cubic MgTe (Fm-3m) by HSE06 → theoretical minimum direct band gap 3.10 eV, theoretical fundamental gap including spin–orbit effects 0.78 eV; vs expt.: MgTe (F-43m): band gap 3.6 eV
defect chalcopyrite CdGa2S4 (I-4) by HSE06 → theoretical minimum direct band gap 3.31 eV, theoretical fundamental gap including spin–orbit effects 3.28 eV; vs expt.: smallest direct gap 3.25 eV (thiogallate, 300 K, forbidden transition, optical), band gap 3.44 eV (298 K, direct; nature of gap disputed, absorption)
tetragonal ordered Mg0.5Hg0.5SiP2 (I-4) by HSE06 → theoretical minimum direct band gap 2.20 eV
monoclinic Sr2YTaO6 (P21/c) by HSE06 → theoretical minimum direct band gap 5.56 eV; vs expt.: optical gap 4.7 eV (at room temperature, from the onset of optical absorption)
trigonal Cr3TeI7 (P3m1) by HSE06 → theoretical minimum direct band gap 1.65 eV
hexagonal BaZn(BO3)F (P-6) by HSE06 → theoretical minimum direct band gap 6.09 eV, theoretical fundamental gap including spin–orbit effects 5.43 eV, density ρ 4.86 g cm⁻³, decomposition energy (negative if stable) 16 meV atom⁻¹; vs expt.: optical gap 5.56 eV (UV cut-off)
tetragonal RbLi2AsSe4 (I-42m) by r2SCAN+rVV10 → theoretical minimum direct band gap 1.27 eV
orthorhombic Mg2CdS3 (Fdd2) by HSE06 → theoretical minimum direct band gap 3.57 eV, theoretical fundamental gap including spin–orbit effects 3.55 eV
tetragonal BeCdSn2P4 (I-4) by HSE06 → theoretical minimum direct band gap 1.62 eV, theoretical fundamental gap including spin–orbit effects 1.58 eV
GeSiS4 (I-4) by HSE06 → theoretical minimum direct band gap 3.79 eV, theoretical fundamental gap including spin–orbit effects 3.56 eV
Cu2BeSnTe4 (I-4) by HSE06 → theoretical minimum direct band gap 1.10 eV, theoretical fundamental gap including spin–orbit effects 0.67 eV, density ρ 5.85 g cm⁻³, decomposition energy (negative if stable) -4 meV atom⁻¹
orthorhombic ZrGeTe3 (Pnma) by HSE06 → theoretical minimum direct band gap 0.43 eV, theoretical fundamental gap including spin–orbit effects 0.28 eV
Ba2TaN3 (C2/c) by HSE06+D3 → theoretical minimum direct band gap 2.98 eV, theoretical fundamental gap including spin–orbit effects 2.94 eV, density ρ 7.15 g cm⁻³, decomposition energy (negative if stable) -248 meV atom⁻¹
orthorhombic ZnSb by HSE06 → theoretical minimum direct band gap 1.00 eV, theoretical fundamental gap including spin–orbit effects 0.56 eV; vs expt.: band gap 0.5 eV (298 K)
monoclinic BiTeSe (P21/c) by HSE06 → theoretical minimum direct band gap 0.78 eV, theoretical fundamental gap including spin–orbit effects 0.00 eV
Na6MgZr3Si2O8(PO4)4 (P1) by HSE06 → theoretical minimum direct band gap 6.12 eV